Calculated properties

DFT (r2SCAN) run on Bi2O2S in I4/mmm finished: theoretical minimum direct energy gap = 1.99 eV, theoretical Eg^SOC = 0.94 eV
DFT (r2SCAN) run on Zr4C2PS in P-6m2, #187 finished: Zr 4d PDOS at EF (states/eV/Zr atom) = 0.62, C 2p PDOS at EF (states/eV/C atom) = 0.079, P 3p PDOS at EF (states/eV/P atom) = 0.13, S 3p PDOS at EF (states/eV/S atom) = 0.066
r²SCAN+U run on PuAcLi2O6 in R-3, #148 finished: average volume per atom = 13.9 Å³ per atom
r²SCAN+rVV10 shifted to the HSE06 gap run on InNF in C2/m, #12 finished: long-wavelength index of refraction = 2.02, high-frequency dielectric constant = 4.07, n(589 nm) = 2.19, long-wavelength Δn = 0.354, birefringence at 589 nm = 0.488, photon energy hν at the 1 per micron onset of direct absorption = 3.27 eV
r²SCAN+rVV10 run on Sb2CNH3F14 in P21/m finished: 5s-projected electron count per Sb site in the occupied bands = 0.6, occupied Sb 5s band center relative to the valence band maximum = -6.79 eV, 5p-projected electron count per Sb site in the occupied bands = 0.8, occupied Sb 5p band center relative to the valence band maximum = -3.43 eV, 2p-projected electron count per C site in the occupied bands = 1.2, occupied C 2p band center relative to the valence band maximum = -6.69 eV
r²SCAN+rVV10 run on InY2As in Cmcm, #63 finished: interband imaginary permittivity ε″ at 3 eV = 11, interband imaginary permittivity ε″ at 5 eV = 8.5
r²SCAN+U run on CoCrB2O6 in R-3, #148 finished: theoretical minimum direct energy gap = 2.16 eV
r²SCAN+rVV10 run on digallium tritelluride (Ga2Te3) in Cc, #9 finished: occupied Te 5p band center relative to the valence band maximum = -2.74 eV
DFT (r2SCAN) run on Pt4Co in R-3m, #166 finished: ρλ along the worst axis = 19.0 ×10⁻¹⁶ Ω m²
hybrid DFT (HSE06) run on GaGeSb in R-3m, #166 finished: theoretical band-gap energy = 0.00 eV
r²SCAN+rVV10 run on La4SiAsS2 in P2/m, #10 finished: average volume per atom = 27.7 Å³ per atom
DFT (r2SCAN) run on In2Ag2ScYLi2 in P-4m2, #115 finished: 4d-projected electron count per Y site in the occupied bands = 2.3, occupied Y 4d band centre relative to EF = -2.02 eV, 3d-projected electron count per Sc site in the occupied bands = 1.9, occupied Sc 3d band centre relative to EF = -1.58 eV, 4d-projected electron count per Ag site in the occupied bands = 9.7, occupied Ag 4d band centre relative to EF = -5.44 eV
DFT (r2SCAN) run on Zn5Au3Zr2 in Cmc2_1, #36 finished: ρλ along the worst axis = 60.8 ×10⁻¹⁶ Ω m², degree of spin polarization of the current = -7 %
DFT (r2SCAN) run on AuLi4NaO4 in C2/m, #12 finished: magnitude of CQ(O) = 8.93 MHz, position of the highest-frequency peak in the oxygen NQR spectrum = 2.66 MHz
DFT (r2SCAN) run on Y2Rh3IrSi4 in P-4m2 finished: C_abs/V of a small sphere in water (400–700 nm) = 21 μm²/μm³, C_abs/V of a small sphere in water (700–1350 nm) = 5.0 μm²/μm³
r²SCAN+rVV10 run on nickel thiophosphate (NiPS3) in R-3, #148 finished: bulk-to-shear modulus ratio = 1.63, speed of sound (longitudinal) = 4.65 km s⁻¹, shear wave velocity = 2.70 km s⁻¹, average acoustic velocity = 3.00 km s⁻¹, ΘD = 337 K, theoretical minimum κL = 0.80 W m⁻¹ K⁻¹; vs experimental value: NiPS3 (layered van der Waals honeycomb, C2/m): Debye temperature 210 K (single crystal, calorimetric, specific heat)